B3LYP gives SrTiF6 (space group R-3) a computed E_g (direct) of 7.258 eV.

BLYP+D3(BJ)-ATM predicts that BeZn3Te4 (space group P-43m) (under biaxial strain of +1.5% in the (001) plane) has a computed E_g (direct) of 1.646 eV.

TASK predicts that Ca4Si2Se7S (space group Pm) has a computed E_g (direct) of 3.659 eV.

B3PW91 predicts that Zn2InAl3O8 (space group R-3m) has a computed E_g (direct) of 5.029 eV.

hybrid DFT (HSE06) gives ordered AlAs0.2Sb0.8 (space group Imm2) (at 1 GPa) a computed E_g (direct) of 1.550 eV.

DD-r2SCANH gives Cd2GeSiAs4 (space group I-4) a computed E_g (direct) of 0.937 eV.

r2SCAN+D3(BJ) gives BaSr4N2Se2 (space group C2/m) (in the BaSr4N2S2 lattice) a computed E_g (direct) of 1.269 eV.

DFT (LDA) gives KAlSiO4 (space group I-4) (under biaxial strain of +3.6% in the (110) plane) a computed E_g (direct) of 4.230 eV.

r2SCAN+D3(BJ) gives AgHS (space group Aem2) a computed E_g (direct) of 2.630 eV.

hybrid DFT (HSE06) predicts that Cs4TeSeS4 (space group Cm) has a computed E_g (direct) of 2.151 eV.

hybrid DFT (HSE06) gives wolframite-type MgMoO4 (space group P2/c) a computed E_g (direct) of 4.102 eV. In the lab, MgMoO4 (C2/m) shows an optical gap of 4.97 eV (the energy at which the edge's Urbach tails converge, from 100 to 500 K, by optical absorption, on a single crystal).

DD-r2SCANH gives YSi2NbO8 (space group I-4m2) a computed E_g (direct) of 5.133 eV.

hybrid DFT (HSE06) predicts that Cs2TeBr4I2 (space group I4/mmm) has a computed E_g (direct) of 2.666 eV, an orientationally averaged effective hole mass (harmonic average) of 1.129 m_e, an isotropic shear modulus μ (Hill approximation) of 4.36 GPa, a Hill Young's modulus E_H of 11.07 GPa, a Poisson's ratio ν_H in the Hill approximation of 0.269 and a longitudinal wave speed c_L in a polycrystal of 1.810 km/s.

evGW@r2SCAN predicts that SrCu2SiSSe3 (space group P1) has a computed E_g (direct) of 2.363 eV.

hybrid DFT (HSE06) predicts that OsGa2 (space group I4/mmm) (in the OsAl2 lattice) has a computed E_g (direct) of 1.802 eV.

LC-ωPBE gives Li2MgZnSb2 (space group P-4m2) a computed E_g (direct) of 5.232 eV.